Calculated properties

Compound  Symmetry  measured  Functional  Remark  Result
defect chalcopyrite CdGa2Se4  I-4  -  DFT-PBE  -  C<sub>44</sub> 26.59 GPa
AsIn<sub>3</sub>P<sub>2</sub>  I-4m2, No. 119  -  PET-OMat-S (machine-learned potential)  -  C<sub>44</sub> 38.60 GPa; Poisson's ratio (Hill) 0.272; Vickers hardness (empirical model) 4.387 GPa; longitudinal sound velocity v<sub>l</sub> (polycrystalline) 4.373 km/s; shear sound speed (polycrystalline) 2.448 km/s; θ<sub>D</sub> from elastic constants 268.9 K
Al<sub>2</sub>Ni<sub>3</sub>Ti  P-3m1, No. 164  -  MEAM (force field)  -  C<sub>44</sub> 47.15 GPa
ordered Cs<sub>0.5</sub>Li<sub>0.5</sub>Cl  P4/nmm, No. 129  -  PET-OMat-S (machine-learned potential)  -  C<sub>44</sub> 4.69 GPa; Poisson's ratio (Hill) 0.329
LiO<sub>6</sub>SbSn<sub>2</sub>  R3, No. 146  -  MACE-MPA-0 (machine-learned potential)  -  C<sub>44</sub> 44.48 GPa; Poisson's ratio (Hill) 0.296; longitudinal sound velocity v<sub>l</sub> (polycrystalline) 4.865 km/s; shear sound speed (polycrystalline) 2.618 km/s; θ<sub>D</sub> from elastic constants 370.6 K
AsIZn<sub>2</sub>  P3m1, No. 156  -  PET-MAD-S 1.6 (machine-learned potential)  -  C<sub>44</sub> 8.57 GPa
Ge<sub>2</sub>PbSi  I-42d, No. 122  -  PET-OMAD-S (machine-learned potential)  -  C<sub>44</sub> 34.33 GPa; highest zone-center phonon frequency of the computed cell 370.3 cm-1; Poisson's ratio (Hill) 0.290; longitudinal sound velocity v<sub>l</sub> (polycrystalline) 3.853 km/s; shear sound speed (polycrystalline) 2.096 km/s; θ<sub>D</sub> from elastic constants 235.6 K
ordered LiIn<sub>0.75</sub>Ga<sub>0.25</sub>Se<sub>2</sub>  R3m, No. 160  -  MACE-MPA-0+D3(BJ) (machine-learned potential)  -  C<sub>44</sub> 11.13 GPa; highest zone-center phonon frequency of the computed cell 434.3 cm-1; enthalpy of mixing ΔH<sub>mix</sub> from the R3m end members LiInSe<sub>2</sub> and LiGaSe<sub>2</sub> 0.504 meV/atom; Poisson's ratio (Hill) 0.337; longitudinal sound velocity v<sub>l</sub> (polycrystalline) 3.524 km/s; shear sound speed (polycrystalline) 1.748 km/s
alpha-copper indium selenide  -  Poisson's ratio 0.35 (polycrystal, 295 K, from pulse-echo speeds of sound), longitudinal speed of sound 4.143 km/s (polycrystal, 295 K, ultrasonic pulse-echo), transverse speed of sound 1.982 km/s (polycrystal, 295 K, ultrasonic pulse-echo), Debye temperature 228 K (calorimetric, adiabatic microcalorimetry from 2 K)  r2SCAN+rVV10  -  C<sub>44</sub> 32.85 GPa; Poisson's ratio (Hill) 0.342; longitudinal sound velocity v<sub>l</sub> (polycrystalline) 4.064 km/s; shear sound speed (polycrystalline) 1.991 km/s; θ<sub>D</sub> from elastic constants 230.1 K
CdHg3Zn4Se8  R3m  -  DFT-PBE  doubtful  C<sub>44</sub> 16.85 GPa; Poisson's ratio (Hill) 0.334; longitudinal sound velocity v<sub>l</sub> (polycrystalline) 3.401 km/s; shear sound speed (polycrystalline) 1.697 km/s; θ<sub>D</sub> from elastic constants 189.3 K
Ti3S4  P63/m  -  PET-MAD-S 1.6 (machine-learned potential)  -  C<sub>44</sub> 62.90 GPa; Poisson's ratio (Hill) 0.215; longitudinal sound velocity v<sub>l</sub> (polycrystalline) 6.333 km/s; shear sound speed (polycrystalline) 3.815 km/s; θ<sub>D</sub> from elastic constants 472.0 K
AuPb<sub>4</sub>Rh  I422, No. 97  -  PET-OMat-S (machine-learned potential)  -  C<sub>44</sub> 12.39 GPa
ordered InGa<sub>0.5</sub>Al<sub>0.5</sub>O<sub>3</sub>  R3, No. 146  -  SevenNet-l3i5 (machine-learned potential)  -  C<sub>44</sub> 68.18 GPa; highest zone-center phonon frequency of the computed cell 635.7 cm-1; enthalpy of mixing ΔH<sub>mix</sub> from the R3 end members Ga<sub>3</sub>AlO<sub>6</sub> and In<sub>3</sub>AlO<sub>6</sub> 14.25 meV/atom; Poisson's ratio (Hill) 0.293; longitudinal sound velocity v<sub>l</sub> (polycrystalline) 6.465 km/s; shear sound speed (polycrystalline) 3.497 km/s
HfN<sub>3</sub>Ti<sub>2</sub>  I4/mmm, No. 139  -  PET-MAD-S 1.6 (machine-learned potential)  -  C<sub>44</sub> 111.2 GPa; Poisson's ratio (Hill) 0.245; longitudinal sound velocity v<sub>l</sub> (polycrystalline) 7.185 km/s; shear sound speed (polycrystalline) 4.174 km/s; θ<sub>D</sub> from elastic constants 632.1 K
AgAl<sub>3</sub>Cu  P3m1, No. 156  -  PET-OMat-S (machine-learned potential)  -  C<sub>44</sub> 20.95 GPa; Poisson's ratio (Hill) 0.390; longitudinal sound velocity v<sub>l</sub> (polycrystalline) 4.792 km/s; shear sound speed (polycrystalline) 2.036 km/s; θ<sub>D</sub> from elastic constants 268.8 K
AuCsO  I4/mmm, No. 139  -  DFT-PBEsol  -  C<sub>44</sub> 5.46 GPa; Poisson's ratio (Hill) 0.333; longitudinal sound velocity v<sub>l</sub> (polycrystalline) 2.316 km/s; shear sound speed (polycrystalline) 1.160 km/s; θ<sub>D</sub> from elastic constants 130.6 K